First-principles data

formula, symmetry, system, method, remark, result, experiment
Ba2SrH3O3Br3, R3, -, r²SCAN, -, hole effective mass (harmonic mean over directions) 1.364 m_0; maximum zone-centre phonon frequency ω_max of the modelled cell 3738 cm^-1; mixing energy relative to SrHOBr and BaHOBr in the P3m1 structure -2.698 meV atom⁻¹, -
SrO3, Aea2, pressurized to 10 GPa, DD-PBE0, -, computed direct band gap 6.433 eV, -
caesium hexafluorobromate, R-3m, +0.75% (11-20) biaxial strain, r²SCAN, -, lowest ω_opt(Γ) (< 0 if imaginary) 37.62 cm^-1, -
cubic BaZrO3, Pm-3m, -, GGA-PBEsol, without LO-TO splitting, highest phonon wavenumber at q = 0 (without LO–TO splitting) 508 cm^-1, "highest zone-centre phonon = 516 cm⁻¹ (cubic perovskite, single crystal, infrared reflectivity with Kramers-Kronig analysis)"
alpha-Sn, Fd-3m, at 2 GPa, LDA, -, atomic volume 32.4 Å3/atom, Sn (Fd-3m) at ambient pressure: volume = 34.19 Å³/atom (diffraction)
BaTl2S2Se2, Cccm, -, r²SCAN, -, lowest ω_opt(Γ) (< 0 if imaginary) 28.85 cm^-1; mean electronic dielectric constant ε_∞ 6.631; long-wavelength refractive index n_∞ averaged over polarisation directions 2.575, -
tellurium, P3_121, "under uniaxial strain of +1% in the [0001] direction, other dimensions fixed", GGA-PBEsol, doubtful: it relaxed to a cell whose proportions differ from the given one's by over 8%, lowest ω_opt(Γ) (< 0 if imaginary) 80.56 cm^-1, -
FeIn, P6/mmm, -, PBEsol+SOC, -, magnetization M 1.00 μB/atom, -
VCrPt4, Pmmm, uniaxial [010] strain of +1.5%, SevenNet-l3i5 (machine-learned potential), -, strain-induced change in total energy 0.619 meV atom⁻¹; applied uniaxial stress (σ > 0 for tension) 0.936 GPa, -
diindium sulfide, Cmcm, -4.5% (001) biaxial strain, r2SCAN+D4+SOC, -, density of states N(E) averaged over approximately E_F ± 0.2 eV 0.208 states/eV per atom; strain-induced change in total energy 49.83 meV atom⁻¹; direction-averaged in-plane stress σ_ip (positive for tension) -8.277 GPa, -
HfS2, Pnma, -, PET-MAD-S 1.6+D3(BJ) (machine-learned potential), -, atomic volume 17.3 Å3/atom, -
GaAl3Sb3As, R3m, -, LAK, -, hole effective mass (harmonic mean over directions) 0.160 m_0, -
SrCuRuGe2, I-4m2, -, HISS, -, computed bandgap 0.00 eV, -
BaGe2Si2, P-3m1, -, SCAN+rVV10, -, density of states N(E) averaged over approximately E_F ± 0.2 eV 0.248 states/eV per atom, -
Li2MgZnN2, R3m, -, PET-OMat-S (machine-learned potential), -, compression modulus 106 GPa, -
TiV4Mo3, P4/mmm, -, GGA-PBEsol, -, single-crystal elastic constant C33 314.5 GPa; single-crystal elastic constant C44 5.01 GPa; Poisson's ratio ν_H in the Hill approximation 0.443, -
BeCd6SeTe6, R3m, -, HSE06, -, effective mass of electrons 0.13 m_0, -
TiSn, P6_3/mmc, in the TiGe lattice, vdW-DF-C09, -, density of states N(E) averaged over approximately E_F ± 0.2 eV 0.683 states/eV per atom; Fermi-surface average of v_F 2.822 10⁵ m/s, -
V2CSn, R-3m, -, HSE06, -, density of states N(E) averaged over approximately E_F ± 0.2 eV 0.517 states/eV per atom; Fermi-surface average of v_F 5.030 10⁵ m/s, -
AgInAl3, I4mm, -, BEEF-vdW, doubtful, density of states N(E) averaged over approximately E_F ± 0.4 eV 0.310 states/eV per atom, -
Hg2GeSiAs4, I-4, -, GGA-PBEsol, -, single-crystal elastic constant C44 40.64 GPa; Poisson's ratio ν_H in the Hill approximation 0.294; longitudinal sound velocity v_l (polycrystalline) 3.921 km/s; transverse sound velocity v_t of the polycrystalline aggregate 2.117 km/s; Debye characteristic temperature from elastic data 242.3 K, -
MgAg2GeS4, I-42m, -, GW (G0W0@r2SCAN), -, computed bandgap 2.17 eV, -
Cs2SeF2Br2Cl2, Fmmm, -, PET-MAD-S 1.6 (machine-learned potential), -, maximum zone-centre phonon frequency ω_max of the modelled cell 433.7 cm^-1, -
Ti6AgSb2, P-62m, -, PET-OMAD-S (machine-learned potential), -, polycrystalline shear modulus in the Voigt-Reuss-Hill approximation 46.65 GPa; Young's modulus E in the Hill approximation 123.9 GPa; single-crystal elastic constant C11 189.5 GPa; single-crystal elastic constant C12 90.32 GPa; single-crystal elastic constant C13 101.7 GPa; single-crystal elastic constant C33 130.0 GPa, -